Crystal, Symmetry, System, experimental value, Theory, Remark, Theoretical band gap Eg [eV]
NiAgCu6, Pmm2, +2% biaxial strain in the (010) plane, -, r2SCAN+SOC, -, 0.00
tetragonal ZrNH, P4₂22, -, -, DFT (PBEsol), -, 0.17
hexagonal RhBa₃C₃N₃, P6₃/m, at p = 2 GPa, -, BEEF-vdW, -, 0.36
Pb2MnMoO6, I4/m, -, -, HSE06 hybrid DFT, doubtful, 0.00
trigonal GaIn₇Se₅S₃, P3m1, at p = 1.5 GPa, -, r2SCAN+D3(BJ), -, 0.80
orthorhombic AgLuBaS₃, Cmcm, biaxially strained by -1% in the (001) plane, -, HSE06 hybrid DFT, -, 2.52
LaBi2O4Cl, P4/mmm, +0.5% biaxial strain in the (001) plane, "unstrained LaBi2O4Cl (P21/c): band gap = 2.79 eV (powder, optical absorption edge)", HSE06 hybrid DFT, -, 2.14
LiLuNiSn, F-43m, -, -, HSE06 hybrid DFT, -, 0.60
Na2CuF4, P21/c, +2.4% biaxial strain in the (010) plane, -, HSE06 hybrid DFT, -, 4.89
InGa3Al4Sb8, R3m, -, -, HSE06 hybrid DFT, -, 0.91
tetragonal CoLiRbSe₂, I-4m2, -, -, HSE06 hybrid DFT, not the ground state; doubtful, 1.65
Pb5HgSe6, C2/m, -, -, SCAN, -, 0.27
tetragonal ZrSc₂SrO₆, P4/mmm, -, -, evGW0@r2SCAN, -, 2.38
cubic GaVF₃, Pm-3m, "+2% biaxial strain parallel to (001), zero out-of-plane strain", -, HSE06 hybrid DFT, -, 1.87
cubic LaAgRb₂Cl₆, Fm-3m, biaxially strained by -1.5% in the (110) plane, -, HSE06@PBE, -, 4.78
C10H16N2O8Pd, P1, at 1.5 GPa, -, r2SCANh, -, 3.81
MgTe, P42/mnm, -0.5% uniaxial strain along [100], "unstrained MgTe (zincblende, F-43m): band gap = 3.4 eV (direct, low temperature)", RS-DDH, -, 3.58
XeC2O4F2, C2/m, -, -, r2SCANh, -, 4.49
CaPt2Al, P4/mmm, -, -, WC, -, 0.00
beta-InSe, P63/mmc, -, "band gap = 1.34 eV (12 K, photoluminescence)", DFT-LDA, -, 0.20
orthorhombic C₂Cl₄N₃P, Cmcm, -2% strain applied along the [001] axis, -, r2SCAN+D3(BJ), -, 3.97
C4H10N2O4, P212121, at 2 GPa, "C4H10N2O4 (P212121) at ambient pressure: optical gap = 5.1 eV (single crystal, UV-vis absorbance and diffuse reflectance edge)", HSE06+D3(BJ), -, 6.64
orthorhombic TaK₃SeTe₃, Cmc2₁, ordered Cm structure with 39% unlike-atom pairs, -, DFT-LDA, -, 1.37
tetragonal Al₃Ir₈CoTi₄, P4/mmm, at p = 8 GPa, -, r2SCAN+rVV10, -, 0.00